Q: What does r2SCAN meta-GGA give for GaB₂AsSb₂ in Imm2, no. 44?
A: The calculated band gap is 0.57 eV.

Task: estimate the optB86b-vdW result for alpha-PbO2-type SnO₂.
Answer: calculated band gap 1.33 eV
As measured, SnO2 (Pbcn) has a band gap of 3.74 eV (film, optical transmission).